{"formula": "Sr2Ag5Zn5", "sg": "#183", "case": "Pd on the Ag site (Pd_Ag) (6-fold site), 20% Pd substitution", "xc": "PBE", "remark": "doubtful", "DOS within ~0.4 eV of E_F [states/eV per atom]": 0.477}
{"formula": "AlN", "case": "(10-10) face, 8.1 Å thick film", "xc": "PBEsol", "E_vac − E_CBM [eV]": 3.13, "experiment": "AlN (P63mc): electron affinity 1.9 eV"}
{"formula": "CdAl2", "sg": "#71", "case": "(100) face, 7.2 Å thick film", "xc": "RPBE", "work function φ [eV]": 3.75}
{"formula": "β-TaNO", "case": "(010) face, 10.1 Å thick film", "xc": "PBEsol", "E_vac − E_CBM [eV]": 2.54}
{"formula": "AlBNP", "sg": "#156", "case": "(11-20) face, 9.5 Å thick film", "xc": "WC", "remark": "doubtful: it includes the strain energy of another functional's geometry", "surface energy γ [J/m2]": 1.39}
{"formula": "Al2PAs", "sg": "#160", "xc": "PW91", "remark": "doubtful: it includes the strain energy of another functional's geometry", "heat of formation [eV per atom]": -0.59}
{"formula": "MoSTe", "sg": "#156", "case": "vanadium on the Mo site (site 4 of 4), 8.33% V substitution", "xc": "rev-vdW-DF2", "lattice constant a [Å]": 3.352, "mean distance between the dopant and its 6 nearest neighbours [Å]": 2.524, "change in average atomic volume [%]": -0.150}
{"formula": "YAl2N3", "sg": "#164", "case": "neutral Y vacancy (V_Y), supercell size: 24 atoms", "xc": "PBE", "average outward relaxation of the first-neighbor shell around the defect [Å]": 0.083, "largest atomic shift in the host crystal [Å]": 0.096}
{"formula": "tetragonal AgGaS2", "xc": "PBEsol", "remark": "doubtful", "unit-cell parameter c [Å]": 10.58, "experiment": "a = 5.755, c = 10.28 Å (chalcopyrite, 298 K)"}
{"formula": "ZrTiSi2", "sg": "#31", "xc": "PBEsol", "DOS within ~0.2 eV of E_F [states/eV per atom]": 0.297}
{"formula": "Au2O3", "sg": "Fdd2", "case": "Cl substituting for O (2-fold site), 1 in 18", "xc": "SevenNet-0 (machine-learned potential)", "ΔE_sub [eV]": 0.40}
{"formula": "NiSi2", "sg": "#225", "xc": "LDA", "DOS within ~0.2 eV of E_F [states/eV per atom]": 0.305, "mean Fermi speed [10⁵ m/s]": 6.974}
{"formula": "Sn3GeS4Se4", "sg": "#164", "case": "neutral Kr interstitial (Kr_i), 36-atom host supercell, chemical potentials taken from the elemental phases", "xc": "r2SCAN+D3(BJ)", "defect formation energy [eV]": 1.71}
{"formula": "calcite CaCO3", "sg": "R-3c", "case": "neutral C vacancy, 30-atom cell", "xc": "LDA", "calculated largest energy gap near the Fermi level [eV]": 2.836, "calculated energy of the lowest unoccupied state relative to the highest occupied state [eV]": 2.836}
{"formula": "Ni6GeSi", "sg": "#123", "case": "neutral Ge vacancy (V_Ge), supercell size: 32 atoms", "xc": "PBE", "average outward relaxation of the first-neighbor shell around the defect [Å]": -0.017, "largest atomic shift in the host crystal [Å]": 0.058}
{"formula": "SrAu2", "sg": "#191", "case": "(11-20) face, 4.8 Å thick film", "xc": "PBE", "DOS within ~0.2 eV of E_F [states/eV per atom]": 0.268}
{"formula": "CdSnPAs", "sg": "#160", "case": "(11-20) face, 8.5 Å thick film", "xc": "PBEsol", "E_vac − E_CBM [eV]": 4.55}
{"formula": "Na3HF2", "sg": "#12", "case": "(001) face, 19.0 Å thick film", "xc": "PBE", "film thickness (nucleus to nucleus) [Å]": 18.09, "closest atom–atom distance [Å]": 2.223}
{"formula": "InAlN2", "sg": "P3m1", "xc": "PBE", "lattice constant a [Å]": 3.347, "unit-cell parameter c [Å]": 16.41}
{"formula": "GeO2", "case": "thin (001)-oriented layer, ca. 9 Å thick", "xc": "rev-vdW-DF2", "E_vac − E_VBM [eV]": 7.25}
{"formula": "Zr12MnNiTe4", "sg": "#189", "xc": "PET-OMat-S (machine-learned potential)", "polycrystalline shear modulus in the Voigt-Reuss-Hill approximation [GPa]": 44.60, "aggregate Young's modulus Y (VRH) [GPa]": 117.2, "elastic stiffness constant C11 [GPa]": 166.0, "elastic stiffness constant C12 [GPa]": 76.27, "elastic stiffness constant C13 [GPa]": 84.56, "elastic stiffness constant C33 [GPa]": 130.2}
{"formula": "NiCu", "sg": "#187", "case": "(11-20) face, 4.9 Å thick film", "xc": "PBEsol", "average nearest-neighbor distance ⟨d_NN⟩ [Å]": 2.381, "film thickness (nucleus to nucleus) [Å]": 3.624, "closest atom–atom distance [Å]": 2.348}
{"formula": "HfS3", "sg": "#11", "case": "freestanding sheet, 1L", "xc": "PBE0@PBE", "calculated minimum direct band gap [eV]": 2.748, "experiment": "HfS3 (monoclinic ZrSe3-type, P21/m): smallest direct gap 2.3 eV (nanostructure, UV-vis-NIR absorption)"}
{"formula": "LaNi2Si", "sg": "#166", "case": "(11-20) face, 8.0 Å thick film", "xc": "rVV10", "calculated band gap E_g [eV]": 0.00}
{"formula": "SnSi7Ge3C5", "sg": "Cm", "xc": "LDA", "DOS within ~0.4 eV of E_F [states/eV per atom]": 0.141, "polycrystalline shear modulus in the Voigt-Reuss-Hill approximation [GPa]": 79.63, "aggregate Young's modulus Y (VRH) [GPa]": 199.0, "highest zone-center phonon frequency of the computed cell [cm-1]": 726.9, "Hill-averaged Poisson ratio": 0.249, "longitudinal wave velocity of the polycrystalline aggregate [km/s]": 7.367}
{"formula": "SnCSi10", "sg": "#21", "xc": "LAK", "remark": "doubtful: it includes the strain energy of another functional's geometry", "heat of formation [eV per atom]": 0.19}
{"formula": "ZnAl2", "sg": "P-3m1", "case": "(10-10) surface, 7.3 Å film", "xc": "MACE-MPA-0 (machine-learned potential)", "surface energy γ [J/m2]": 0.76}
{"formula": "Co3NiSi8", "sg": "#65", "xc": "PBEsol", "lattice constant a [Å]": 7.518, "unit-cell edge length b [Å]": 10.65, "unit-cell parameter c [Å]": 3.763}
{"formula": "Ni3Sn", "sg": "Pmmn", "case": "(100) surface, 10.5 Å film", "xc": "PET-OMat-S (machine-learned potential)", "surface energy γ [J/m2]": 1.39}
{"formula": "NbRe3S4Te4", "sg": "#160", "case": "neutral Te vacancy (V_Te) (next to 3 Re), supercell size: 24 atoms", "xc": "PBEsol", "DOS within ~0.4 eV of E_F [states/eV per atom]": 0.451}
{"formula": "Ag3PS4", "sg": "#31", "case": "(100) face, 11.3 Å thick film", "xc": "PBEsol", "surface energy γ [J/m2]": 0.32}
{"formula": "AlSb", "sg": "F-43m", "case": "(110) surface, 15.4 Å film", "xc": "LDA", "E_vac − E_CBM [eV]": 4.47, "experiment": "electron affinity 3.65 eV (single crystal, (110) face, photoelectric threshold minus gap)"}